DFT results

## TiWGe [P-62m], (10-10) surface, t_film = 12.1 Å
PBE results
remark: doubtful: it includes the strain energy of another functional's geometry
surface formation energy: 2.1 J/m2

## Hf2ZrN4 [Fd-3m]
PBEsol results
density: 9.141 g/cm3
mean NN distance: 2.113 Å
lattice constant a: 9.015 Å
average distance between Hf and its 4 nearest neighbours: 2.179 Å
average distance between Zr and its 4 nearest neighbours: 2.087 Å

## D022 VAl3, neutral N_i, supercell of 36 atoms, under vanadium-rich conditions
LDA results
remark: doubtful: it includes the strain energy of another functional's geometry
defect formation enthalpy ΔHf: -1.1 eV

## CuAu-ordered InGaSb2 [P-4m2]
PET-MAD-S 1.6 (machine-learned potential) results
Γ-point frequency of the computational cell's topmost phonon branch: 203.6 1/cm
excess enthalpy over a mechanical mixture of F-43m InSb and F-43m GaSb: 20.28 meV/atom

## Tl3SbS3 [R3m], Te_S, 1/12 substitution
r2SCAN results
calculated largest gap near EF: 1.554 eV
calculated energy of the lowest unoccupied state relative to the highest occupied state: 1.554 eV
observed: undoped Tl3SbS3 (R3m): band gap = 1.78 eV (optical spectroscopy)

## NbSSe, neutral V_Se in a sheet, supercell of 36 atoms
vdW-DF-cx results
remark: doubtful
E_vac − EF: 5.8 eV

## Nb2GeSe [Imm2], (100) surface, t_film = 5.2 Å
PBE+SOC results
E_vac − EF: 4.2 eV

## V2SiN2S2 [P-6m2], Se_N (3-fold site), ε_biaxial = -2.4%, strain plane (0001) in the ordered-cell basis, doping level 1/8
PBEsol results
remark: doubtful: it includes the strain energy of another functional's geometry
energy of substitution: 8.0 eV

## AlInI6O18 [P3]
LDA results
directionally averaged hole effective mass (harmonic mean): 2.696 m_0

## Li2TeO3 [C2/c], sheet, 1 layer
HSE06@PBE results
calculated energy gap: 5.3 eV

## Al2O3, (100)-oriented film, about 12 Å thick, with indium in place of the outermost aluminum
PBE results
conduction band minimum below the vacuum level: 3.5 eV

## BaSr2Ti3O9 [P3m1]
PBE results
density: 5.234 g/cm3
mean NN distance: 2.060 Å
lattice constant a: 5.634 Å
cell length c: 6.926 Å
average distance between Ba and its 12 nearest neighbours: 2.835 Å
average distance between Sr and its 12 nearest neighbours: 2.817 Å